When Ag2ZrWO6 (R3) is calculated with r²SCAN, the computed smallest direct gap is 2.502 eV.
When Ca2Si3O8 (No. 12) is calculated with HSE06, the computed smallest direct gap is 6.641 eV.
We ran r2SCAN+SOC on Zr5Ru4In (P4/mmm) and found that its volume is 18.3 Å³/atom.
When NbInF8 (No. 38) is calculated with PET-MAD-S 1.6+D3(BJ) (machine-learned potential), the energy of formation is -3.09 eV/atom.
We ran r2SCAN+SOC on TaS (P63/mmc) and found that its density of states within about 0.2 eV of the Fermi level is 0.584 states/eV per atom.
We ran GGA-PBEsol on Co3Hf2Ge (No. 194) and found that its bulk modulus is 203 GPa.
We ran GGA-PBEsol on PtCu2Al4 (C2/m) (on the lattice of CoCu2Al4) and found that its density of states within about 0.2 eV of the Fermi level is 0.375 states/eV per atom.
When MnMg2N3 (No. 2) (-3% uniaxial strain along [001], other dimensions held) is calculated with SOGGA11, the net moment is 0.00 μB/atom.
Measurements on Ti3O5 (C2/c) find a = 10.115, b = 5.074, c = 7.182 Å (on the paper's own axes) and a density of 4.35 g/cm³ (γ, monoclinic, X-ray density). When γ-trititanium pentoxide is calculated with r²SCAN, the lattice constant a is 10.11 Å, the lattice constant b is 5.041 Å, the lattice constant c is 7.211 Å, the density is 4.368 g/cm³, the mean distance to the nearest neighbour is 1.946 Å and the β of the conventional cell is 112.2 °.
We ran GGA-PBEsol on Zn4Pt5Co (No. 123) (remark: without LO-TO splitting) and found that its top optical phonon is 242 cm-1.
When Ti5NbNi6 (Immm) is calculated with GGA-PBEsol, the volume is 13.1 Å³/atom.
We ran GGA-PBEsol on ordered PbS0.2Se0.6Te0.2 (No. 160) and found that its volume is 28.8 Å³/atom.
We ran PET-OMAD-S+D3(BJ) (machine-learned potential) on C2H8IN (No. 12) (at 3 GPa) (remark: doubtful: it relaxed to a cell whose proportions differ from the given one's by over 8%) and found that its volume is 8.6 Å³/atom.
We ran rev-vdW-DF2 on Pt2TiSe5Te (No. 8) and found that its energy of formation is -0.54 eV/atom.
We ran SevenNet-l3i5 (machine-learned potential) on La6SiPb2 (No. 38) (remark: doubtful) and found that its bulk modulus is 42 GPa.
When Zn4FeHf5 (No. 123) is calculated with GGA-PBEsol, the lowest optical phonon at the zone centre (negative if imaginary) is 39.54 cm⁻¹.